Computed values

crystal; space group; system; method; remark; computed VBM–CBM gap [eV]; measured
CsCl; -; thin film exposing the (001) face, about 14 Å thick, with Tl for the outermost Cs; HSE; -; 4.5; -
MgF2; Pa-3; (001) surface, 5.0 Å film; GGA-PBE; -; 5.7; bulk MgF2 (P42/mnm): optical gap = 11.8 eV (single crystal, approximate one-photon absorption edge)
GaTe; R3m; 2D sheet, 3 layers; HSE06@PBE; -; 1.1; GaTe (C2/m): band gap = 1.67 eV (nanostructure, 4 layers, room-temperature photoluminescence peak)
ordered GaTe₀.₅S₀.₅; -; 2D sheet; r²SCAN; -; 1.4; -
HfTiO4; Pmc21; -; r2SCAN0; -; 5.5; HfTiO4 (orthorhombic, Pbcn): optical gap = 3.42 eV (film, as deposited, indirect allowed transition, XPS Hf:Ti 0.48:0.52, optical absorption)
InBPSb; P3m1; (11-20) surface, 7.9 Å film; PBE+D3; -; 0.8; -
(100)-oriented SnNi₃ surface; Pmmn; 8.6 Å film; r²SCAN; -; 0.0; bulk SnNi3 (P63/mmc): band gap = 0 eV (metallic, no gap)
B3PN2; Cmc21; -; GGA-PBEsol; -; 2.9; -
GaAl₂NP₂; P3m1; -; MS2; -; 0.0; -
(111)-oriented cubic Ag₂O surface; -; 5.4 Å film; HSE; -; 1.7; bulk Ag2O (Pn-3m): band gap = 1.2 eV (300 K)
(101̄0)-oriented hexagonal FeTe surface; -; 3.6 Å film; GGA-PBE; -; 0.0; -
In4Al4P4SbAs3; R3m; -; HSE06@PBE; -; 1.3; -
Sb₂Te₃; R3̄m; 2D sheet, 1 layer; HSE; -; 1.0; bulk Sb2Te3 (tetradymite, R-3m): band gap = 0.3 eV (298 K)
GeSb₂Te₄; R3m; 2D sheet, 2 layers; HSE; doubtful: the gap is so narrow that the bands may be crossed or inverted; 0.1; -
Mn₃MgNa₂O₈; R3̄m; -; HSE03; -; 2.8; -
Sn2Si2Ge3C; R3m; -; r²SCAN; -; 0.0; -